At the WC level, L12 Mn3Ge ((111) biaxial strain, ε = +1.6%) shows a density of states within about 0.2 eV of the Fermi level of 1.150 states/eV per atom, a mean Fermi velocity of 1.378 10⁵ m/s, a spin polarisation near the Fermi level of -58.35 % and a largest spin moment on one atom of 2.393 μB. Experimentally, unstrained Mn3Ge (Pm-3m) has an ordered moment of 0.87 μB (powder, for Mn, saturation magnetisation per Mn).
According to GGA-PBEsol, Lu2RhCuGe4 [Amm2] (-3% [010] uniaxial strain, lateral dimensions fixed) has a density of states within about 0.2 eV of the Fermi level of 0.293 states/eV per atom, an energy relative to the unstrained cell of 6.762 meV/atom and a uniaxial stress, positive in tension of -4.120 GPa.
At the BEEF-vdW level, Co2PdSi2 [P3m1] shows a density of states within about 0.2 eV of the Fermi level of 0.722 states/eV per atom, a spin polarisation near the Fermi level of -40.47 % and a largest spin moment on one atom of 1.831 μB.
At the GGA-PBEsol level, PdPt2Si4 [R-3m] shows a density of states within about 0.2 eV of the Fermi level of 0.333 states/eV per atom.
At the GGA-PBEsol level, D019 MoCo3 shows a density of states within about 0.2 eV of the Fermi level of 0.834 states/eV per atom, a spin polarisation near the Fermi level of -1.32 % and a largest spin moment on one atom of 0.308 μB.
At the GGA-PBEsol level, LaInH6 [R-3m] shows a density of states within about 0.2 eV of the Fermi level of 0.158 states/eV per atom.
At the HSE level, Lu2GaSi2 [Immm] shows a density of states within about 0.2 eV of the Fermi level of 0.356 states/eV per atom.
According to GGA-PBEsol, Nb2FeZn [P4/mmm] has a density of states within about 0.2 eV of the Fermi level of 0.836 states/eV per atom, a mean Fermi velocity of 3.127 10⁵ m/s, a shear modulus (Hill average) of 69.26 GPa, a Young's modulus (Hill average) of 184.7 GPa, an elastic constant C11 of 283.4 GPa and an elastic constant C12 of 132.4 GPa.